Calculated properties

B3 BeTe by LAK -> isotropic shear modulus 43.9 GPa, isotropic Young's modulus 105 GPa, isotropic Poisson's ratio 0.192, elastic constant C11 101 GPa, elastic constant C12 34.6 GPa, elastic constant C13 34.6 GPa [measured: BeTe (F-43m): C11 89 GPa (film, Raman frequencies of folded acoustic phonons)]
gamma-CuCl by B3LYP -> isotropic shear modulus 12.1 GPa, isotropic Young's modulus 33.0 GPa, isotropic Poisson's ratio 0.365, elastic constant C11 49.7 GPa, elastic constant C12 36.3 GPa, elastic constant C13 36.3 GPa [measured: shear modulus 8.9 GPa, Young's modulus 24.8 GPa, Poisson's ratio 0.396 (zincblende, Hill average from single-crystal stiffnesses, ultrasonic pulse), C11 45.4 GPa (cubic, single crystal, 298 K), C12 36.3 GPa (single crystal, 300 K)]
α-Ti in P63/mmc by r²SCAN+rVV10 -> isotropic shear modulus 54.1 GPa, isotropic Young's modulus 141 GPa, isotropic Poisson's ratio 0.303, elastic constant C11 193 GPa, elastic constant C12 89.2 GPa, elastic constant C13 77.7 GPa [measured: shear modulus 43.4 GPa (single crystal, Hill average of measured single-crystal constants), Young's modulus 105 GPa (alpha, polycrystal), Poisson's ratio 0.34 (>99% pure), C11 160 GPa (experimental value quoted from Landolt-Börnstein), C12 92 GPa (hcp alpha, single crystal, ultrasonic), C13 69 GPa (α, hexagonal close-packed, single crystal, 298 K, adiabatic)]
zinc-blende AlAs in F-43m by PBE+D3 -> isotropic shear modulus 40.6 GPa, isotropic Young's modulus 103 GPa, isotropic Poisson's ratio 0.266, elastic constant C11 109 GPa, elastic constant C12 55.0 GPa, elastic constant C13 55.0 GPa [measured: shear modulus 42.4 GPa, Young's modulus 116 GPa, Poisson's ratio 0.27, C11 119 GPa (zincblende, 298 K), C12 57.2 GPa (zinc blende, 300 K)]
clinopyroxene CaFeSi2O6 by PBE+D3 -> isotropic shear modulus 57.6 GPa, isotropic Young's modulus 149 GPa, isotropic Poisson's ratio 0.290, elastic constant C11 227 GPa, elastic constant C12 91.0 GPa, elastic constant C13 68.4 GPa [measured: shear modulus 61 GPa (hedenbergite)]
dwornikite (NiSO4·H2O) by LDA -> isotropic shear modulus 38.7 GPa, isotropic Young's modulus 100 GPa, isotropic Poisson's ratio 0.298, elastic constant C11 217 GPa, elastic constant C12 85.0 GPa, elastic constant C13 54.5 GPa
CsCl-type FeAl by revPBE+D3 -> isotropic shear modulus 115 GPa, isotropic Young's modulus 288 GPa, isotropic Poisson's ratio 0.254, elastic constant C11 285 GPa, elastic constant C12 150 GPa, elastic constant C13 150 GPa [measured: Young's modulus 260 GPa]
Ni2SiO4 in Fd-3m by PBE+D3 (remark: D3 may have made this false) -> isotropic shear modulus 89.5 GPa, isotropic Young's modulus 236 GPa, isotropic Poisson's ratio 0.321, elastic constant C11 348 GPa, elastic constant C12 155 GPa, elastic constant C13 155 GPa [measured: shear modulus 106 GPa (spinel, single crystal, 298 K), C11 366 GPa (single crystal, 293 K, Brillouin spectroscopy), C12 155 GPa (spinel, single crystal, 298 K); Ni2SiO4 (olivine, Pnma): Poisson's ratio 0.29 (single crystal, 298 K, Hill average of single-crystal constants, Brillouin scattering)]
cubic Laves phase HfV2 by r²SCAN+D4 -> isotropic shear modulus 34.4 GPa, isotropic Young's modulus 94.1 GPa, isotropic Poisson's ratio 0.368 [measured: Poisson's ratio 0.37 (300 K, ultrasonic)]
uraninite (UO2) by BLYP -> isotropic shear modulus 80.3 GPa, isotropic Young's modulus 211 GPa, isotropic Poisson's ratio 0.313, elastic constant C11 356 GPa, elastic constant C12 103 GPa, elastic constant C13 103 GPa [measured: shear modulus 87.6 GPa (298 K, isotropic average from single-crystal elastic constants), Young's modulus 180 GPa (ceramic, sintered, 3-10% porosity), Poisson's ratio 0.324 (fluorite, 296 K, Hill average of measured single-crystal constants, ultrasonic pulse), C11 389 GPa (uraninite, 298 K), C12 119 GPa (uraninite, 298 K)]
δ-MoN in P63mc by PBE+U -> isotropic shear modulus 140 GPa, isotropic Young's modulus 345 GPa, isotropic Poisson's ratio 0.228 [measured: shear modulus 190 GPa (ultrasonic sound velocities)]
pyrite CoS2 by PBEsol -> isotropic shear modulus 90.4 GPa, isotropic Young's modulus 223 GPa, isotropic Poisson's ratio 0.234, elastic constant C11 276 GPa, elastic constant C12 72.3 GPa, elastic constant C13 72.3 GPa
hP12-WB2 by r²SCAN -> isotropic shear modulus 239 GPa, isotropic Young's modulus 580 GPa, isotropic Poisson's ratio 0.213, elastic constant C11 624 GPa, elastic constant C12 148 GPa, elastic constant C13 197 GPa
rock-salt EuS in Fm-3m by PBE -> isotropic shear modulus 39.2 GPa, isotropic Young's modulus 94.0 GPa, isotropic Poisson's ratio 0.197, elastic constant C11 134 GPa, elastic constant C12 10.6 GPa, elastic constant C13 10.6 GPa [measured: C11 131 GPa (cubic, 77 K), C12 11 GPa (cubic, 77 K)]
W5B21 in P63/m by r²SCAN -> isotropic shear modulus 256 GPa, isotropic Young's modulus 596 GPa, isotropic Poisson's ratio 0.162
rocksalt NaBr in Fm-3m by revTPSS -> isotropic shear modulus 12.1 GPa, isotropic Young's modulus 30.0 GPa, isotropic Poisson's ratio 0.242, elastic constant C11 41.8 GPa, elastic constant C12 8.2 GPa, elastic constant C13 8.2 GPa [measured: shear modulus 11.41 GPa (rock salt, 300 K, Hill average of single-crystal constants, ultrasonic pulse), Young's modulus 29 GPa, Poisson's ratio 0.27 (single crystal, 300 K, isotropic average of handbook single-crystal elastic constants), C11 38.7 GPa (rock-salt, single crystal, 293 K), C12 10.01 GPa (cubic, single crystal, 300 K)]